Simulation summary

Formula; Symmetry; System; Theory; Remark; Result; expt.
m-LaNbO4; -; -; HSE06@PBE; -; "theoretical largest gap near EF 5.580 eV; theoretical energy separation between the highest filled and lowest empty states 5.580 eV"; optical gap 4.35 eV (from a fit that allows for excitons, at an unstated temperature, by diffuse reflectance, on a powder)
1T-HfS2; No. 164; -; rev-vdW-DF2; -; volume 22.2 Å³ per atom; -
(100) La3Ni2B2N3 surface; No. 139; d_slab = 5.6 Å; DFT (PBE); -; vacuum work function 2.68 eV; -
K2GeAs2; No. 72; V_As[0] defect, cell size N_atoms = 30; revPBE+D3(BJ); -; "total spin moment per cell 1.001 μB; maximum spin magnetic moment on a single atom 0.115 μB"; -
(001) fcc Co surface; -; d_slab = 12.1 Å; vdW-DF-cx; doubtful: it includes the strain energy of another functional's geometry; surface energy σ 3.30 J m-2; Co (Fm-3m): mean surface energy 2.282 J/m² (high temperature, near melting point)
intermetallic Mg7La; No. 123; V_Mg[0] defect (site 3 of 4), biaxially strained by +2% in the (001) plane, cell of 64 atoms; DFT (PBE); -; N(E) within ~0.4 eV of EF 0.550 states/eV per atom; -
niobium carbide (Nb2C); No. 164; (10-10) surface, d_slab = 10.8 Å; DFT (PBEsol); -; vacuum work function 3.29 eV; -
HfTiSi2; P21/m; -; r2SCAN meta-GGA; -; "unit-cell parameter a 5.119 Å; b 3.698 Å; unit-cell edge length c 6.719 Å; mass per unit volume 7.378 g/cm3; mean nearest-neighbor separation 2.524 Å; β (conventional cell) 90.93 degrees"; -
cadmium zinc selenide (Cd2ZnSe3); No. 119; (100) surface, d_slab = 4.3 Å; DFT (PBE); -; ionisation energy 5.70 eV; -
CdZn5O6; P3m1; -; DFT (PBE); -; "unit-cell parameter a 3.331 Å; unit-cell edge length c 16.36 Å"; -
zircon-type ScPO4; I41/amd; (110) surface, 9.4 Å film; r2SCAN meta-GGA; -; ionisation energy 8.21 eV; -
magnesium zinc oxide (Mg4ZnO5); No. 166; Cl_O defect (site 3 of 3), 1 of 20 replaced; r2SCAN meta-GGA; doubtful; "total spin moment per cell 0.125 μB; maximum spin magnetic moment on a single atom 0.019 μB"; -
(100) Hf3C2N surface; No. 12; d_slab = 6.8 Å; DFT (PBE); -; vacuum work function 2.82 eV; -
tantalum tungsten nitride (TaWN2); No. 25; H_i[0] defect, cell size N_atoms = 32; DFT (PBEsol); -; N(E) within ~0.4 eV of EF 0.385 states/eV per atom; -
tantalum niobium nitride (Ta5NbN6); No. 189; (10-10) surface, d_slab = 4.5 Å; DFT (PBE); -; N(E) within ~0.2 eV of EF 0.907 states/eV per atom; -
silver tantalum sulfide (AgTaS3); No. 63; -; r2SCAN meta-GGA; -; theoretical band gap Eg 0.00 eV; -
fluorite-type NiSi2; -; -; PET-OMat-S (machine-learned potential); -; volume 13.3 Å³ per atom; volume 13.17 Å³/atom (diffraction)
α-Sr3P2O8; No. 166; V_Sr[0] defect (6-fold site), 52-atom cell, μi = μi(pure element); PBEsol+D3; doubtful: it includes the strain energy of another functional's geometry; formation energy E_f 11.58 eV; -
hafnium titanium oxide (HfTiO4); No. 12; H_i[0] defect, 36-atom cell, μi = μi(pure element); DFT (PBEsol); -; formation energy E_f 0.72 eV; -
CaCu5; P6/mmm; Ta substituting for Ca, 16.7% Ta; DFT (PBEsol); -; N(E) within ~0.4 eV of EF 0.458 states/eV per atom; -
aluminum gallium carbide (Al4Ga8C3); No. 5; -; SevenNet-l3i5 (machine-learned potential); -; enthalpy of formation 0.20 eV atom⁻¹; -
SnPtSe4; P2/m; As substituting for Se (next to 1 Pt and 2 Sn), 1 in 16; PET-OMat-S (machine-learned potential); doubtful: it includes the strain energy of another functional's geometry; substitution energy 1.03 eV; -
gold indium tin antimonide (Au2In2SnSb); No. 25; Zn_In defect (site 1 of 4), 1 of 8 replaced; LAK; -; N(E) within ~0.4 eV of EF 0.315 states/eV per atom; -
(001) rock salt TaC surface; No. 225; d_slab = 13.4 Å; PET-OMat-S (machine-learned potential); -; surface energy σ 1.19 J m-2; TaC (phase not stated): mean surface energy 1.29 J/m² (1373 K)